DFT results

Compound	Space group	System	Method	Remark	Result	experimental value
scheelite-type lead molybdate	-	at 3 gigapascals	AM05	-	V/N 14 Å³ per atom	PbMoO4 (I41/a) at ambient pressure: volume = 14.90 Å³/atom (diffraction)
Ti2CoAl8	P4/mmm	-	OFR2	-	ΔE_f -0.4 eV/atom	-
Cs2Mg3Zr2S8	P-1	-	DFT (LDA)	-	computed direct band gap 1.939 eV	-
AlB₆N₄P₃	R3m	(0001) in-plane biaxial strain of +3%, no out-of-plane cell relaxation	MACE-MPA-0 (machine-learned potential)	without LO-TO splitting	highest phonon wavenumber at q = 0 (without LO–TO splitting) 1028 cm⁻¹	-
Sn₄Si₃C	P3m1	(0001)-plane biaxial strain: +2.25%	DFT (LDA)	without LO-TO splitting	highest phonon wavenumber at q = 0 (without LO–TO splitting) 543 cm⁻¹	-
ZnSnCl₆	R-3	-	DFT-PBEsol	-	electron effective mass m* 0.48 m₀	-
TiCo₄Al₃	I4/mmm	-	DFT (LDA)	-	net spin moment 0.0 μ_B/atom	-
MgAgAlTe3	Cm	-	vdW-DF	-	ΔE_f -0.6 eV/atom	-
NaSr₂LaSe₄	P2/m	-	DFT-r2SCAN	-	lowest ω_opt(Γ) (< 0 if imaginary) 64.18 cm⁻¹; average high-frequency dielectric constant 5.104; long-wavelength refractive index n_∞ averaged over polarisation directions 2.259	-
ZrVGe	I4/mmm	-	PET-OMat-S (machine-learned potential)	-	lowest ω_opt(Γ) (< 0 if imaginary) 121.7 cm⁻¹	-
Co₂HfGe₂	I4/mmm	-	DFT-HSE06	without LO-TO splitting	highest phonon wavenumber at q = 0 (without LO–TO splitting) 349 cm⁻¹	-
Ti₂Co₂Cu	Immm	at the lattice parameters of Ti₂Co₂Al	PET-OMat-S (machine-learned potential)	-	lowest ω_opt(Γ) (< 0 if imaginary) 96.32 cm⁻¹	-
HfPdSi	P-6m2	-	DFT-r2SCAN	-	crystal density 10.67 g/cm3; mean NN distance 2.598 Å; length of lattice vector a 4.234 Å; length of lattice vector c 3.139 Å; ⟨d⟩ from the Hf site to its 14 NNs 2.938 Å	-
BiNO₂F₆	Cmmm	-	PBEsol+D3(BJ)	doubtful: it relaxed to a cell whose proportions differ from the given one's by over 8%	electron effective mass m* 0.85 m₀	-
La₄N₂S₃	C2/c	-	DFT-r2SCAN	-	ΔE_f -2.2 eV/atom	-
Sn₅Si₂C	P3m1	-	DFT (LDA)	-	ΔE_f 0.4 eV/atom	-
MgZrPd₂	Fm-3m	-	PBEsol+DMFT	-	largest screened d-shell local moment in the paramagnetic phase 0.018 μ_B; maximum instantaneous local moment of a d shell 0.703 μ_B; quasiparticle mass enhancement 1.008	-
Sc₆Bi₃SbTe₂	C2	-	DFT-HSE06	-	mean density of states in a window of roughly ±0.4 eV centred on E_F 0.370 states/eV per atom; enthalpy of mixing ΔH_mix from the Immm end members Sc₃Sb₂Te and Sc₃Bi₂Te -0.057 meV per atom	-
Mg₂LaPt₂	I4/mmm	-	DFT-HSE06	-	mean density of states in a window of roughly ±0.2 eV centred on E_F 0.378 states/eV per atom	-
AgAl₅	Pmmm	-	MACE-MPA-0 (machine-learned potential)	-	V/N 17 Å³ per atom	-
MgLi₂SiSSe₃	Cm	-	DFT-r2SCAN	-	lowest ω_opt(Γ) (< 0 if imaginary) 83.50 cm⁻¹; average high-frequency dielectric constant 4.394; long-wavelength refractive index n_∞ averaged over polarisation directions 2.096	-
CsCo₂P₂	I4/mmm	-0.8% uniaxial deformation along [001]	PET-OMat-S (machine-learned potential)	-	E(ε) − E(0) 0.215 meV per atom; uniaxial normal stress (compression negative) -0.441 GPa	-
CaN₂Cl₂	C2/m	(001)-plane biaxial strain: +2.4%	MACE-MPA-0+D3(BJ) (machine-learned potential)	without LO-TO splitting	highest phonon wavenumber at q = 0 (without LO–TO splitting) 2396 cm⁻¹	-
Ba₂RuRhPb₂	P-4m2	-	DFT-HSE06	-	c33 33.48 GPa; c44 11.08 GPa; Poisson's ratio (Hill) 0.256; polycrystalline longitudinal sound velocity 2.727 km/s; v_t (polycrystal) 1.563 km/s; Debye temperature derived from elastic moduli 166.7 K	-
AuSbSe₂	R-3m	at the lattice parameters of InSbSe₂	DFT (LDA)	-	mean density of states in a window of roughly ±0.2 eV centred on E_F 0.368 states/eV per atom; average v_F 6.467 10⁵ m/s	-
antimony trisulfide (Sb₂S₃)	R-3m	-	r²SCAN+D3(BJ)	-	lowest ω_opt(Γ) (< 0 if imaginary) 51.19 cm⁻¹	-
Fe₄Ag₅	I4/mmm	-	v2-sregTM	-	net spin moment 1.2 μ_B/atom	-
Ba₃Lu₄O₉	R32	-	DFT (LDA)	-	computed band gap E_g 3.0 eV	Ba3Lu4O9 (R3): band gap = 5.64 eV (powder, diffuse reflectance)
manganese (Mn)	R-3m	-	DFT (LDA)	-	mean density of states in a window of roughly ±0.2 eV centred on E_F 1.365 states/eV per atom; average v_F 3.073 10⁵ m/s	-
Cs2KZrOH5	I4mm	-	SevenNet-l3i5 (machine-learned potential)	-	V/N 21 Å³ per atom	-
RhPt₂Ga₂	P-3m1	-	DFT (LDA)	-	ΔE_f -0.5 eV/atom	-
W4Mo2C3Si3	P3m1	-	DFT-r2SCAN	-	phonon contribution to the basal-plane electrical resistivity at 300 K 41.99 μΩ cm; phonon-limited electrical resistivity ρ_c at 300 K 149.0 μΩ cm; electron-phonon interaction constant lambda 0.519; conduction-electron mean free path at 300 K 3.575 nm	-